{"formula": "Br3ClK4", "sg": "Im-3m", "xc": "r2SCAN+D4", "bulk modulus K [GPa]": 20}
{"formula": "GaLuO3", "sg": "R3c", "xc": "DFT-PBEsol", "bulk modulus K [GPa]": 155}
{"formula": "CSi2Sn", "sg": "Pmm2", "xc": "PET-OMAD-S (machine-learned potential)", "bulk modulus K [GPa]": 103}
{"formula": "OSn", "sg": "Pmn2_1", "experiment": "OSn (P4/nmm): bulk modulus 35 GPa (powder, energy-dispersive X-ray diffraction under pressure)", "xc": "rev-vdW-DF2", "bulk modulus K [GPa]": 19}